[MACE-MPA-0 (machine-learned potential)] Mg₂MoPt₃ (space group P4/mmm): volume = 15.6 Å³/atom
[HISS+SOC] ScHfZr2 (space group P4/mmm): lowest optical phonon at the zone centre (negative if imaginary) = -124.9 cm⁻¹
[PBEsol+SOC] B₂InP₂Sb (space group P3m1), at the lattice parameters of GaB₂P₂Sb: density of states within about 0.2 eV of the Fermi level = 0.160 states/eV per atom
[optB88-vdW] CsKMgSe2 (space group I-4m2): volume = 34.2 Å³/atom
[GGA-PBEsol] Cd₄S₅Zn (space group I4̄m2) (remark: doubtful): static dielectric constant = 9.8
[HSE] AsN₂SiTi₄ (space group P6̄m2): volume = 12.4 Å³/atom
[r²SCAN] ClILi₂ (space group I4̄2d), -1.5% biaxial strain parallel to (001): static dielectric constant = 5.0
[HSE] AlGa₃Sb₄ (space group Cm): calculated band gap = 0.53 eV
[r²SCAN] BaCaAg2As2 (space group P-3m1), +1% biaxial strain in the (11-20) plane: volume = 25.2 Å³/atom
[r²SCAN] ruthenium aluminide (space group P2₁3), at the lattice parameters of PtAl: phonon-limited resistivity at 300 K = 67.9 μΩ cm; vs expt.: unstrained RuAl (Pm-3m): resistivity 14.3 μΩ cm (polycrystal, 300 K, van der Pauw)
[PET-OMat-S (machine-learned potential)] AuGaTiZn (space group Pmmm): volume = 16.1 Å³/atom
[HSE] Ba4Mg2PtAuSn4 (space group Imm2): calculated band gap = 0.00 eV